First-principles data

CsICl2 in R-3m was studied in SevenNet-0 (machine-learned potential) (remark: doubtful: it relaxed to a cell whose proportions differ from the given one's by over 8%), where its volume per atom equals 38.7 Å³ per atom. As measured, it has a volume of 35.27 Å³/atom (diffraction).

Within PET-OMat-S (machine-learned potential), Cu2NCl in C2 is found to have a ΔHf of 0.25 eV per atom.

Within HSE06@PBE, m-Li2ZrO3 (-1.5% biaxial strain in the (001) plane) is found to have a calculated Eg^dir of 5.822 eV. In the lab, unstrained Li2ZrO3 (C2/c) shows a smallest direct gap of 5.5 eV (powder, UV-vis diffuse reflectance).

Within PBE, a sheet of Ta2NiSe5 (+3% biaxial strain in its plane) is found to have a mean distance to the closest neighbouring atom of 2.490 Å, a vertical distance between the top and bottom atoms of 4.165 Å, a shortest Ta–X distance (X in the first shell) of 2.576 Å and a longest Ta bond length in the first coordination shell of 2.873 Å.

Within PBE, CdSn3O4 in P4/mmm is found to have a volume per atom of 16.3 Å³ per atom.

GeSi3O8 in R3m was studied in HSE06@PBE, where its calculated electronic band gap equals 6.76 eV.

Sc2GaAlO6 in R3 was studied in MACE-MPA-0 (machine-learned potential), where its volume per atom equals 10.6 Å³ per atom.

Within r2SCAN, LaNi2BiSi in I4mm is found to have a volume per atom of 19.3 Å³ per atom.

Within PET-OMat-S (machine-learned potential), Ga2CS in P3m1 is found to have an elastic tensor component C44 of 30.49 GPa, a ν (Hill average) of 0.233, a longitudinal wave velocity of the polycrystalline aggregate of 5.549 km s⁻¹, a transverse sound velocity vt of the polycrystalline aggregate of 3.273 km s⁻¹ and a θD from the mean sound velocity of 424.1 K.

Within PBEsol, CSi5 in P3m1 is found to have a θD from the mean sound velocity of 614.0 K.

Within rigid-ion Morse (force field), SnSiO4 in P6_3 (-3% biaxial strain in the (0001) plane) is found to have an average in-plane normal stress (+ tensile, − compressive) of -1.616 GPa.

Within r2SCAN+rVV10, WMo3S8 in Pmm2 (+3% biaxial strain in the (010) plane) is found to have a lattice parameter a of 3.270 Å, a cell length b of 12.28 Å, a c lattice constant of 5.664 Å, a crystal density of 5.319 g/cm3, a mean distance to the closest neighbouring atom of 2.426 Å and a shortest Mo–X distance (X in the first shell) of 2.428 Å.

Ga2AlAs3 in Imm2 (+2% biaxial strain in the (001) plane) was studied in LDA, where its lowest ω_opt(Γ) (< 0 if imaginary) equals 77.42 cm⁻¹.

Within MACE-MPA-0 (machine-learned potential), LaFePtGa2 in I-4m2 is found to have a ΔHf of -0.60 eV per atom.

BeZn3Te4 in Cc was studied in MACE-MPA-0 (machine-learned potential), where its energy difference ΔE with respect to the Cm arrangement having 42% dissimilar-atom pairs equals -0.123 meV per atom.

Within Tersoff (force field), orthorhombic tridymite (SiO2) in C222_1 (+4.5% uniaxial strain along [010]) is found to have a volume per atom of 15.7 Å³ per atom. In experiments on unstrained SiO2 (C2221), the volume is 15.08 Å³/atom (diffraction).

In3Au5O4 in C2/m (at 5 GPa) was studied in RPBE+D3, where its calculated electronic band gap equals 0.00 eV.

CeRu2Si2 in I4/mmm was studied in PBE, where its lowest ω_opt(Γ) (< 0 if imaginary) equals 121.5 cm⁻¹.

Within PBE, Cr2WMoN4 in P3m1 (+2.4% biaxial strain in the (0001) plane, other dimensions held) is found to have a mean distance to the closest neighbouring atom of 2.116 Å, a shortest N–X distance (X in the first shell) of 2.068 Å and a longest N bond length in the first coordination shell of 2.233 Å.

Within MACE-MPA-0 (machine-learned potential), Ga8P3NAs4 in R3m is found to have a polycrystalline shear modulus in the Voigt-Reuss-Hill approximation of 36.68 GPa, an aggregate Young's modulus Y (VRH) of 94.36 GPa, an elastic tensor component C11 of 129.5 GPa, an elastic tensor component C12 of 48.49 GPa, an elastic tensor component C13 of 41.83 GPa and an elastic tensor component C33 of 138.9 GPa.

Within EAM (force field), Co2PtNi2 in R3m is found to have a polycrystalline shear modulus in the Voigt-Reuss-Hill approximation of 60.90 GPa, an aggregate Young's modulus Y (VRH) of 164.1 GPa, an elastic tensor component C11 of 278.8 GPa, an elastic tensor component C12 of 140.3 GPa, an elastic tensor component C13 of 119.9 GPa and an elastic tensor component C33 of 297.9 GPa.

Within PBEsol, BaCaSn2O6 in Imm2 (remark: doubtful) is found to have a harmonic mean of the directional hole effective masses of 2.165 m0.

Within r2SCAN, Ni2HfTiO6 in R3 (-0.8% biaxial strain in the (0001) plane) is found to have a magnetic moment of 0.40 μB/atom.

Within rVV10, HgBiO2 in P4mm (at 8 GPa) is found to have a density of electronic states g(E) within roughly 0.2 eV on either side of the Fermi level of 0.950 states/eV per atom and a Fermi velocity averaged over the Fermi surface of 1.600 10⁵ m/s.